Computed values

Within PBEsol, tetragonal Ca2CoAg in P4/mmm, tetragonal is found to have a lattice constant a of 3.441 Å, a c lattice constant of 7.212 Å, a ρ_calc of 4.801 g/cc and a ⟨dNN⟩ of 2.978 Å.
monoclinic TaVO5 in P21/m, monoclinic (-1% uniaxial strain along [100]) was studied in PBEsol, where its lattice constant a equals 3.858 Å, its length of lattice vector b equals 3.721 Å, its c lattice constant equals 12.41 Å, its ρ_calc equals 5.811 g/cc, its ⟨dNN⟩ equals 1.813 Å and its minimum first-shell distance around Ta equals 1.903 Å.
Within PBEsol, HgCd7S6Te2 in P3m1 (+2% biaxial strain in the (0001) plane) is found to have a lattice constant a of 4.323 Å, a c lattice constant of 27.35 Å, a ρ_calc of 5.384 g/cc, a ⟨dNN⟩ of 2.571 Å, a minimum first-shell distance around Cd of 2.516 Å and a distance from cadmium to the furthest atom in its first coordination sphere of 2.830 Å.
Within PBE+D3(BJ), trigonal InGa3TeSe3 in P3m1, trigonal (+1% biaxial strain in the (0001) plane) is found to have a lattice constant a of 3.946 Å, a c lattice constant of 16.19 Å, a ρ_calc of 5.237 g/cc, a ⟨dNN⟩ of 2.555 Å, a minimum first-shell distance around Te of 2.781 Å and a distance from tellurium to the furthest atom in its first coordination sphere of 2.781 Å.
orthorhombic FeB4 (at 2.5 GPa) was studied in PBEsol, where its lattice constant a equals 4.462 Å, its length of lattice vector b equals 5.266 Å, its c lattice constant equals 2.983 Å, its ρ_calc equals 4.695 g/cc, its ⟨dNN⟩ equals 1.757 Å and its minimum first-shell distance around Fe equals 1.989 Å. As measured, FeB4 (orthorhombic Pnnm) has a = 4.579, b = 5.298, c = 2.999 Å (single crystal X-ray diffraction, on the paper's own axes).
tetragonal K2MgCrF6 in I4/mmm, tetragonal was studied in PBE, where its lattice constant a equals 5.682 Å, its c lattice constant equals 8.916 Å, its ρ_calc equals 3.098 g/cc, its ⟨dNN⟩ equals 2.159 Å, its minimum first-shell distance around Mg equals 1.977 Å and its distance from magnesium to the furthest atom in its first coordination sphere equals 2.027 Å.
Within PBE, rhombohedral LaYAl2O6 in R32, rhombohedral (-2.4% biaxial strain in the (0001) plane) is found to have a lattice constant a of 5.234 Å, a c lattice constant of 13.16 Å, a ρ_calc of 6.029 g/cc, a ⟨dNN⟩ of 1.975 Å, a minimum first-shell distance around Al of 1.881 Å and a distance from aluminum to the furthest atom in its first coordination sphere of 1.900 Å.
SnSe2O6 in Pa-3 was studied in r2SCAN, where its lattice constant a equals 8.231 Å, its ρ_calc equals 4.438 g/cc, its ⟨dNN⟩ equals 1.751 Å, its minimum first-shell distance around O equals 1.713 Å and its distance from oxygen to the furthest atom in its first coordination sphere equals 1.713 Å. Experimentally, SnSe2O6 (Pa-3) has a = 8.172 Å (single crystal, single-crystal X-ray diffraction) and a density of 4.534 g/cm³ (α, cubic, single crystal, calculated from X-ray cell).
tetragonal LaI2 in I4/mmm, tetragonal was studied in PBE+D3(BJ), where its lattice constant a equals 3.901 Å, its c lattice constant equals 13.69 Å, its ρ_calc equals 6.259 g/cc and its ⟨dNN⟩ equals 3.339 Å. In the lab, it shows a = 3.922, c = 13.97 Å (diffraction).
Within PBEsol, tetragonal NiCuAl2 in P4/mmm, tetragonal (+1.2% biaxial strain in the (001) plane) is found to have a lattice constant a of 2.927 Å, a c lattice constant of 5.757 Å, a ρ_calc of 5.931 g/cc, a ⟨dNN⟩ of 2.505 Å, a minimum first-shell distance around Cu of 2.555 Å and a distance from copper to the furthest atom in its first coordination sphere of 2.555 Å.
Within PBE, orthorhombic VMo4 in Fmmm, orthorhombic is found to have a lattice constant a of 3.136 Å, a length of lattice vector b of 4.452 Å, a c lattice constant of 21.96 Å, a ρ_calc of 9.418 g/cc and a ⟨dNN⟩ of 2.672 Å.
Within r2SCAN, trigonal Mo2Ru2CN3 in P3m1, trigonal is found to have a lattice constant a of 2.905 Å, a c lattice constant of 11.40 Å, a ρ_calc of 8.932 g/cc and a ⟨dNN⟩ of 2.044 Å.